KSiHS [Pnma] / HSE06 / calculated electronic band gap 2.08 eV
YPaRu2 [Fm-3m] / r²SCAN / calculated electronic band gap 0.00 eV
Ba-Al compound BaAl2 [Imma] / r²SCAN / calculated electronic band gap 0.00 eV
potassium silver phosphide (K2AgP) [Cmcm] / HSE06 / calculated electronic band gap 1.83 eV
ordered Cd0.5Zn0.5Se [P-4m2], start: r²SCAN / GW (G₀W₀@r2SCAN) / calculated electronic band gap 2.12 eV [experiment: Cd0.5Zn0.5Se (alloy, F-43m): band gap = 2.1 eV (experimental value quoted from Adachi's 2009 compilation)]
lithium tungsten oxide (Li2WO4) [Fd-3m] / HSE06 / calculated electronic band gap 6.39 eV [experiment: Li2WO4 (R-3): optical gap = 4.1 eV (direct-transition Tauc fit, Kubelka-Munk Tauc plot)]
lead aluminum sulfide (PbAl2S4) [I422] / PBEsol / calculated electronic band gap 2.08 eV
Cs4H2Mo3O12 [P-1] / r²SCAN / calculated electronic band gap 4.26 eV
iron copper antimonide (FeCuSb) [P4/nmm] / r²SCAN / calculated electronic band gap 0.00 eV
beryllium gallium aluminum telluride (BeGaAlTe4) [I-4] / HSE06 / calculated electronic band gap 1.71 eV
rock-salt BaSe [Fm-3m] / DD-r2SCANH with spin-orbit coupling / calculated electronic band gap 3.34 eV [experiment: band gap = 3.6 eV]
iron tantalum silicide (Fe2TaSi) [Fm-3m] / r²SCAN / calculated electronic band gap 0.00 eV
Cu2Ge3O9Pb2 [P-1], non-spin-polarized / HSE06+D3 / calculated electronic band gap 2.58 eV
sodium vanadium oxide (Na3VO4) [I-42m] / r²SCAN / calculated electronic band gap 4.02 eV
AlB3CaO7 [Cmme] / DD-r2SCANH / calculated electronic band gap 9.08 eV
Zn(OH)2 [P212121] / r2SCAN+rVV10 / calculated electronic band gap 3.43 eV